First-principles data

YO2 (space group C2/m)
functional: LDA
volume: 12 Å³/atom
lab value: YO2 (P21/c): volume = 17.16 Å³/atom (diffraction)